First-principles data

Formula, Symmetry, Case, Functional, Remark, Result, experimental value
YPt2Sn, "Fm-3m, No. 225", -, AM05, -, electronic DOS in a window of about ±0.2 eV centered on the Fermi energy 0.492 states/eV per atom; average Fermi velocity 7.199 10⁵ m/s, -
open-framework Si (Si24), Cmcm, -, GFN1-xTB (tight binding), without LO-TO splitting, ω_max(Γ) 478 cm⁻¹, "Si (diamond cubic, Fd-3m): highest zone-centre phonon 520 cm⁻¹ (single crystal, micro-Raman)"
Rb2NbSeBr3Cl2, Fmm2, -, DFT-PBEsol, -, volume 30.4 Å^3/atom, -
half-Heusler ZrRuTe, -, "ε_[111] = +2.4%, uniaxial", DFT-r2SCAN, -, calculated electronic band gap 1.27 eV, -
Ag2Cu5Al, "I4/mmm, No. 139", same cell size and shape as Ag2Zn5Al, DFT (LDA), -, electronic DOS in a window of about ±0.2 eV centered on the Fermi energy 0.261 states/eV per atom, -
Li3InAl2Se6, "I-4, No. 82", -, DFT-PBEsol, -, volume 23.8 Å^3/atom, -
BaRu2O6, "P-31m, No. 162", -, MGGAC, -, electronic DOS in a window of about ±0.4 eV centered on the Fermi energy 0.577 states/eV per atom, -
ZnSiN2, "P3m1, No. 156", "ε_[11-20] = +0.75%, uniaxial", DFT-r2SCAN, -, volume 10.5 Å^3/atom, -
BeZnS2, "P-4m2, No. 115", "+3% biaxial strain parallel to (001), zero out-of-plane strain", rSCAN, -, calculated electronic band gap 3.64 eV, -
LiZnP, "F-43m, No. 216", -, PBEsol+D3, -, calculated E_g^dir 1.854 eV, -
K3In2Cl5, "I4/mmm, No. 139", -, PET-OMat-S (machine-learned potential), -, shear modulus (VRH average) 7.81 GPa; Hill-averaged Young's modulus 20.12 GPa; elastic stiffness constant C11 25.50 GPa; elastic stiffness constant C12 15.55 GPa; elastic stiffness constant C13 6.22 GPa; elastic stiffness constant C33 35.78 GPa, -
Ti4Zn, I4/mmm, +2.4% biaxial strain in the (100) plane, MACE-MPA-0 (machine-learned potential), -, volume 17.1 Å^3/atom, -
CoNi3Ga4Ge4, "I-42m, No. 121", "ε_[110] = -1.2%, uniaxial", DFT-HSE06, -, calculated electronic band gap 0.00 eV, -
NbAlN2, "P3m1, No. 156", -, HISS+SOC, -, calculated electronic band gap 0.00 eV, -
B4PAsSb2, "Pmm2, No. 25", -, HISS, -, calculated E_g^dir 1.195 eV, -
CdPbF6, "R-3, No. 148", -, DFT-PBEsol, -, lowest zone-centre optic mode frequency (negative when imaginary) 92.36 cm⁻¹; ε_∞ (isotropic average) 2.713; orientationally averaged refractive index in the long-wavelength limit 1.647; birefringence n_∥ − n_⊥ relative to the optic axis 0.033, -
CaScSe2, "R-3m, No. 166", same cell size and shape as CaYSe2, DFT (LDA), -, calculated electronic band gap 0.00 eV, -
Heusler ZrPd2Al, Fm-3m, -, PBEsol+DMFT, -, largest long-lived d-shell local moment in the paramagnetic state 0.014 μB; largest instantaneous d-electron local moment 0.776 μB; quasiparticle mass renormalisation 1.016, -
Te3SeO8, "C2, No. 5", pressurized to 4 GPa, DFT-HSE06, -, lattice constant a 6.599 Å; lattice constant b 6.742 Å; c 7.413 Å; crystallographic density D_x 5.940 g/cm^3; mean nearest-neighbour distance 1.827 Å; shortest center-to-vertex distance in the Se coordination polyhedron 1.679 Å, -
YCrF6, "Fm-3m, No. 225", -, DFT-r2SCAN, -, largest local magnetic moment (spin contribution) 2.546 μB, -
SrSbAsO6, "P312, No. 149", same cell size and shape as BaSbAsO6, DFT-HSE06, -, calculated E_g^dir 4.809 eV, -
LaNiBi, F-43m, -, DFT-r2SCAN, -, calculated electronic band gap 0.50 eV, -
θ-Al2O3, C2/m, at 6 GPa, DFT-PBEsol, -, lowest zone-centre optic mode frequency (negative when imaginary) 184.1 cm⁻¹; average lattice thermal conductivity at 300 K 41.13 W m-1 K-1; lattice thermal conductivity (κ_xx + κ_yy + κ_zz)/3 at 300 K with one isotope per element 41.21 W m-1 K-1, "Al2O3 (phase not stated) at ambient pressure: thermal conductivity 0.29 W/(cm K) (ceramic, 293 K, 99% pure)"
Li2CdSnBr6, "R3, No. 146", "(10-10) biaxial strain, ε = +0.75%", DFT-HSE06, -, lowest zone-centre optic mode frequency (negative when imaginary) 44.88 cm⁻¹, -